DFT results

Formula	Symmetry	System	Functional	Volume [Å^3/atom]	measured
Mg3PtSe2Te2	Pmmm	-	r2SCAN	22.7	-
8H-SiC	P63mc	+0.8% biaxial strain in the (0001) plane	GFN1-xTB (tight binding)	11.4	unstrained SiC (8-layer polytype, P63mc): volume = 10.34 Å³/atom (diffraction)
Sc$_{2}$HfO$_{5}$	Cmc2$_{1}$	-	PBE	13.7	-
AuCuO4	Amm2	-	PBE	11.5	-
NiCo$_{2}$Al$_{3}$	P$\bar{3}$m1	-	EAM (force field)	13.1	-
In3Ga3Al2N8	Cm	-1.5% biaxial strain in the (100) plane	GFN1-xTB (tight binding)	14.1	-
CuO	P63mc	-	MACE-MPA-0 (machine-learned potential)	11.5	CuO (C2/c): volume = 9.85 Å³/atom (diffraction)
B2 HfRu	-	-	PBEsol	16.4	volume = 16.90 Å³/atom (diffraction)